Simulation summary

We ran GGA-PBEsol on an InAlAs2(11-20) slab (space group P3m1) (film thickness 16.6 Å) and found that its calculated smallest direct gap is 0.970 eV.
When a BaSr3S4(1 1 0) slab (space group P4/mmm) (film thickness 9.1 Å) is calculated with HSE, the calculated smallest direct gap is 3.360 eV.
We ran GGA-PBEsol on NaSO2Br (space group P2_1/m) and found that its calculated smallest direct gap is 1.660 eV.
When a K2SbBr5(0 0 1) slab (space group C2) (film thickness 15.7 Å) is calculated with HISS, the calculated smallest direct gap is 2.436 eV.
When Ba2MgP2 (space group Cmc2_1) is calculated with HISS, the calculated smallest direct gap is 2.066 eV.
When a perovskite cadmium metastannate(1 0 0) slab (film thickness 11.2 Å) is calculated with HSE, the calculated smallest direct gap is 2.492 eV. Experimentally, bulk CdSnO3 (Pnma) has a band gap of 3.0 eV (powder).
When a Fr2HgF2Cl2(1 0 0) slab (space group I4/mmm) (film thickness 5.0 Å) is calculated with HSE, the calculated smallest direct gap is 4.963 eV.
We ran HSE on a (110)-oriented film of Bi3SbS6 (thickness ≈ 8 Å, indices referred to the ordered cell, Se substituted for the outermost S) and found that its calculated smallest direct gap is 1.202 eV.
We ran HSE on a LaCuO3(0 1 0) slab (space group Ama2) (film thickness 12.7 Å) and found that its calculated smallest direct gap is 2.432 eV.
When a (110)-oriented film of Cd2ZnSe3 (~8 Å slab cut parallel to the {21-30} planes of the hexagonal parent structure) is calculated with HSE12, the calculated smallest direct gap is 2.970 eV.
We ran HISS on the (010) surface of In2HfSiO7 (space group Cm) (13.2 Å film) and found that its calculated smallest direct gap is 5.161 eV.
When the (1 1 0) facet of La2Ti2O7 (lanthanum dititanate) (space group C2/m) (film thickness 5.8 Å) is calculated with HSE, the calculated smallest direct gap is 5.077 eV. In the lab, bulk La2Ti2O7 (P21) shows an optical gap of 4.0 eV.
When the (010) surface of GaNbO4 (space group P2/c) (5.6 Å film) is calculated with HSE (remark: doubtful: the cells may differ in a second way, such as a distortion that only some of them made, so their differences needn't come from the stated change), the calculated smallest direct gap is 5.375 eV.
When a Ga2AlBAs4(11-20) slab (space group R3m) (film thickness 3.9 Å) is calculated with GGA-PBEsol, the calculated smallest direct gap is 1.676 eV.
When the (1 1 0) facet of Li2SiO3 (lithium metasilicate) (space group Cmc2_1) (film thickness 14.0 Å) is calculated with PBE0@PBE, the calculated smallest direct gap is 6.664 eV.
When a two-dimensional structure of BiSF (space group Pnma) (1L) is calculated with HSE06+D3(BJ), the calculated smallest direct gap is 2.957 eV.
When a Si2GeN4(0 1 0) slab (space group P2_1/m) (film thickness 4.4 Å) is calculated with HSE, the calculated smallest direct gap is 1.877 eV.
When a two-dimensional structure of TiPtSe4 (space group C2/m) (3L) is calculated with rVV10, the calculated smallest direct gap is 0.546 eV.
When the (010) surface of K2BaCd2Te4 (space group C2/m) (9.2 Å film) is calculated with GAM, the calculated smallest direct gap is 0.689 eV.
When the (11-20) surface of Ga2Al2P3As (space group P3m1) (5.8 Å film) is calculated with HISS+SOC, the calculated smallest direct gap is 2.112 eV.
We ran HSE12 on Bi2SSe2 (space group Pnma) and found that its calculated smallest direct gap is 1.893 eV.
When a Ca2Zn2SiGe(11-20) slab (space group P-6m2) (film thickness 4.2 Å) is calculated with HSE, the calculated smallest direct gap is 0.407 eV.
When a two-dimensional structure of Bi4Sb2Se4Te5 (space group Cm) (2L) is calculated with LDA, the calculated smallest direct gap is 0.398 eV.
When a B2CS(1 1 0) slab (space group I-42d) (film thickness 8.8 Å) is calculated with LDA, the calculated smallest direct gap is 1.327 eV.